{"formula": "ZrS5", "sg": "Cmcm", "xc": "r²SCAN+D3(BJ)", "volume per atom [Å^3/atom]": 22.2}
{"formula": "Ti2TaS2Se4", "sg": "Cm", "case": "-1% biaxial strain parallel to (001)", "xc": "rVV10", "volume per atom [Å^3/atom]": 21.5}
{"formula": "Ge", "sg": "Im-3m", "xc": "MS2", "volume per atom [Å^3/atom]": 18.0, "expt.": "Ge (Fd-3m): volume 22.63 Å³/atom (diffraction)"}
{"formula": "rutile WO2", "sg": "P4_2/mnm", "case": "-1% biaxial strain parallel to (100)", "xc": "r2SCAN", "volume per atom [Å^3/atom]": 11.0, "expt.": "unstrained WO2 (P21/c): volume 11.09 Å³/atom (diffraction)"}
{"formula": "C3H3IN2O3", "sg": "P21/m", "xc": "r²SCAN+D3(BJ)", "volume per atom [Å^3/atom]": 12.9}
{"formula": "OsGaO4", "sg": "P21/c", "case": "-1% biaxial strain in the (100) plane", "xc": "PBEsol", "volume per atom [Å^3/atom]": 10.3}
{"formula": "ordered Mg0.5Hg0.5S0.75Se0.25", "sg": "Cmm2", "xc": "MACE-MPA-0 (machine-learned potential)", "volume per atom [Å^3/atom]": 26.1}
{"formula": "PtSrBa", "sg": "P4/nmm", "xc": "PET-MAD-S 1.6 (machine-learned potential)", "volume per atom [Å^3/atom]": 33.6}
{"formula": "Ni4Pt2PdFe", "sg": "P-4m2", "case": "at 12 GPa", "xc": "EAM (force field)", "volume per atom [Å^3/atom]": 11.6}
{"formula": "Pb4N2Se", "sg": "Cmcm", "xc": "r2SCAN", "volume per atom [Å^3/atom]": 22.8}
{"formula": "Zr2AlO", "sg": "P63/mmc", "xc": "HISS", "volume per atom [Å^3/atom]": 15.8}
{"formula": "In3AlSb4", "sg": "P2/m", "xc": "r2SCAN", "volume per atom [Å^3/atom]": 27.1}